{"compound": "Au2AgSn", "space_group": "Cmcm", "method": "PET-MAD-S 1.6 (machine-learned potential)", "mean atomic volume [Å³/atom]": 19.5}
{"compound": "Hf2Ti7", "space_group": "Amm2", "method": "DFT-LDA", "mean atomic volume [Å³/atom]": 16.9}
{"compound": "RbBa2PCl2", "space_group": "P-6m2", "method": "PET-OMAD-S (machine-learned potential)", "mean atomic volume [Å³/atom]": 34.5}
{"compound": "Cu2SO4", "space_group": "Fddd", "method": "r²SCAN+D4", "mean atomic volume [Å³/atom]": 12.2}
{"compound": "Pb2HfTiO6", "space_group": "P4/mmm", "method": "MACE-MPA-0 (machine-learned potential)", "mean atomic volume [Å³/atom]": 13.5}
{"compound": "cubic CdTe", "space_group": "F-43m", "experiment": "volume = 34.01 Å³/atom (diffraction)", "method": "DFT-LDA", "mean atomic volume [Å³/atom]": 33.1}
{"compound": "YSn3", "space_group": "Pm-3m", "method": "PET-MAD-S 1.6 (machine-learned potential)", "mean atomic volume [Å³/atom]": 25.9}
{"compound": "Hf2TiSiO8", "space_group": "I-4m2", "method": "DFT-LDA", "mean atomic volume [Å³/atom]": 11.1}
{"compound": "In2Ga3AlAs3P3", "space_group": "P1", "method": "DFT (PBE)", "mean atomic volume [Å³/atom]": 24.0}
{"compound": "Y3SeS2", "space_group": "Immm", "method": "PET-MAD-S 1.6 (machine-learned potential)", "mean atomic volume [Å³/atom]": 22.0}
{"compound": "ZrTiO4", "space_group": "C2/m", "method": "DFT (PBEsol)", "mean atomic volume [Å³/atom]": 13.2}
{"compound": "D022 NbPd3", "space_group": "I4/mmm", "experiment": "volume = 14.90 Å³/atom (diffraction)", "method": "PET-MAD-S 1.6 (machine-learned potential)", "mean atomic volume [Å³/atom]": 15.3}
{"compound": "ScGaInAlO6", "space_group": "Cm", "method": "MACE-MPA-0 (machine-learned potential)", "mean atomic volume [Å³/atom]": 12.2}
{"compound": "Rb2SbCl6", "space_group": "Fm-3m", "experiment": "volume = 28.96 Å³/atom (293 K, diffraction)", "method": "DFT (PBEsol)", "mean atomic volume [Å³/atom]": 28.7}
{"compound": "CoTa2O6", "space_group": "C2/m", "experiment": "CoTa2O6 (P42/mnm): volume = 11.43 Å³/atom (diffraction)", "method": "DFT (PBEsol)", "mean atomic volume [Å³/atom]": 12.0}
{"compound": "YScN2", "space_group": "P4/mmm", "method": "DFT (PBE)", "mean atomic volume [Å³/atom]": 13.2}
{"compound": "Ta2NbVO8", "space_group": "C222", "method": "DFT (PBEsol)", "mean atomic volume [Å³/atom]": 12.7}
{"compound": "NaZnH3", "space_group": "Pm-3m", "method": "DFT (PBEsol)", "mean atomic volume [Å³/atom]": 9.6}
{"compound": "Si2CGe", "space_group": "R3m", "method": "DFT (PBEsol)", "mean atomic volume [Å³/atom]": 15.8}
{"compound": "YSc3Ga2N6", "space_group": "Pmm2", "method": "DFT (PBE)", "mean atomic volume [Å³/atom]": 11.6}
{"compound": "Zn6STe5", "space_group": "P1", "method": "DFT (PBEsol)", "mean atomic volume [Å³/atom]": 26.3}
{"compound": "CdMgSTe", "space_group": "P3m1", "method": "r2SCAN meta-GGA", "mean atomic volume [Å³/atom]": 29.1}
{"compound": "DyLaRu6B3C", "space_group": "P-6m2", "method": "r²SCAN+D3(BJ)-ATM", "mean atomic volume [Å³/atom]": 13.0}
{"compound": "LaCuSb2", "space_group": "P4/nmm", "method": "DFT (PBEsol)", "mean atomic volume [Å³/atom]": 24.0}
{"compound": "GaAlO3", "space_group": "Cm", "method": "AM05", "mean atomic volume [Å³/atom]": 10.1}
{"compound": "NbW3O8", "space_group": "C222", "method": "revPBE", "mean atomic volume [Å³/atom]": 11.4}
{"compound": "Ga4Lu3InO12", "space_group": "R3", "method": "DFT (PBEsol)", "mean atomic volume [Å³/atom]": 11.8}
{"compound": "Al4SbPAs2", "space_group": "Pm", "method": "DFT (PBE)", "mean atomic volume [Å³/atom]": 24.4}
{"compound": "MgZnO2", "space_group": "P3m1", "method": "CHGNet 0.3.0 (machine-learned potential)", "mean atomic volume [Å³/atom]": 12.3}
{"compound": "Co4Al3Ga", "space_group": "Im-3m", "method": "r2SCAN meta-GGA", "mean atomic volume [Å³/atom]": 11.3}
{"compound": "pyrite-type RuSe2", "experiment": "volume = 17.42 Å³/atom (diffraction)", "method": "PET-MAD-S 1.6 (machine-learned potential)", "mean atomic volume [Å³/atom]": 18.0}
{"compound": "WTeMo2O12", "space_group": "Imm2", "method": "DFT-LDA", "mean atomic volume [Å³/atom]": 13.4}